* NbY₃O₇ [Cmcm, #63], biaxially strained by +2.4% in the (001) plane, cell otherwise fixed: evGW0@r²SCAN computed smallest direct gap 5.171 eV
* C3F3BrN2S3 [P21/m]: HSE06+D3(BJ) computed smallest direct gap 2.569 eV
* RuO₄ [C2/c, #15]: r²SCANh computed smallest direct gap 3.359 eV
* baddeleyite-type TiO₂ [P2₁/c, #14]: GGA-PBEsol computed smallest direct gap 2.309 eV [lab value: TiO2 (anatase, I41/amd): smallest direct gap 3.98 eV (experiment quoted from earlier work)]
* SnGe3Se3Te [Pm], +3.38% shear strain between [010] and [100]: rev-vdW-DF2 computed smallest direct gap 0.561 eV
* GeIBr₂ [C2/m, #12], 1 GPa: r²SCAN+D3(BJ) computed smallest direct gap 2.514 eV
* CSe₂ [P4₂/mnm, #136]: DD-r²SCANH computed smallest direct gap 4.609 eV
* stishovite (SiO₂) [P4₂/mnm, #136]: HSE06 computed smallest direct gap 7.780 eV, energy relative to the C2/m structure -48.45 meV/atom [lab value: optical gap 8.75 eV (single crystal, 290 K, optical absorption threshold)]
* YNaCl₂Br₂ [R3m, #160]: HSE06@PBE computed smallest direct gap 5.259 eV
* chalcopyrite MgGeP₂: HSE06 computed smallest direct gap 2.125 eV [lab value: MgGeP2 (sphalerite, F-43m): band gap 2.0 eV]
* C₁₂O₁₂Ru₄S₄ [I-43m, #217], 3 GPa: DD-r²SCANH computed smallest direct gap 4.605 eV
* AlNaSe₂ [I-42d, #122], under uniaxial strain of -1.6% in the [110] direction: DD-PBE0 computed smallest direct gap 4.282 eV
* KClF₆ [R-3m, #166]: GGA-PBEsol computed smallest direct gap 3.228 eV
* PbRbCl₃ [R-3, #148], biaxially strained by -0.8% in the (11-20) plane: HSE06 computed smallest direct gap 4.721 eV, energy relative to the unstrained cell 0.310 meV/atom, mean in-plane stress, positive in tension -0.140 GPa
* Si6H22N2O6P2 [P21/c]: GW (G0W0@r²SCAN) computed smallest direct gap 6.486 eV
* PtBr2I2 [Cmmm]: LDA (remark: doubtful: the gap is so narrow that the bands may be crossed or inverted) computed smallest direct gap 0.311 eV